| crystal | symmetry | system | method | volume [Å³/atom] | experiment |
|---|---|---|---|---|---|
| orthorhombic tridymite (SiO₂) | C222₁ | +1.2% axial strain in the [100] direction | MACE-MPA-0 (machine-learned potential) | 16.0 | unstrained SiO2 (C2221): volume 15.08 Å³/atom (diffraction) |
| Nb₆As₅P | C2 | - | r2SCAN | 17.5 | - |
| IrCoNiSi₆ | I4mm | (001)-plane biaxial strain: +1.5% | PET-MAD-S 1.6 (machine-learned potential) | 13.7 | - |
| AuCu3-type LaPb₃ | - | - | PBEsol | 29.0 | volume 30.16 Å³/atom (diffraction) |
| γ-CuBr | F-43m | +0.8% uniaxial strain along [110] | PET-MAD-S 1.6 (machine-learned potential) | 22.5 | unstrained CuBr (F-43m): volume 23.03 Å³/atom (diffraction) |
| TaW₇ | C2/m | (001)-plane biaxial strain: -0.75% | PBEsol | 15.8 | - |
| CoCu | C2/m | +1.6% axial strain in the [100] direction | PET-OMat-S (machine-learned potential) | 11.4 | - |
| pre-perovskite PbTiO3 | I4/m | -2.25% biaxial strain in the (110) plane | MACE-MPA-0 (machine-learned potential) | 15.0 | unstrained PbTiO3 (I4/m): volume 14.65 Å³/atom (293 K, diffraction) |